DFT results

When Cd2ZnSe3 (alloy, P63mc) is measured, the band gap is 1.99 eV (295 K, photoluminescence). When Cd2ZnSe3 in I-4m2 is calculated with HSE06@PBE, the calculated band gap is 1.60 eV.
Experimentally, BN (cubic, F-43m) at ambient pressure has a band gap of 6.0 eV (uncertainty 0.5 eV, X-ray emission spectra). When c-BN (P = 10 GPa) is calculated with PBEsol, the calculated band gap is 4.31 eV.
We ran HSE06@PBE on InAl2N3 in I-4m2 ((001) biaxial strain, ε_∥ = -4.5%, ε_⊥ = 0) and found that its calculated band gap is 3.38 eV.
Experimentally, SiC (F-43m) has a band gap of 2.2 eV (β (cubic, diamond-type)). When zinc-blende SiC is calculated with GW (G₀W₀@PBE), the calculated band gap is 2.22 eV.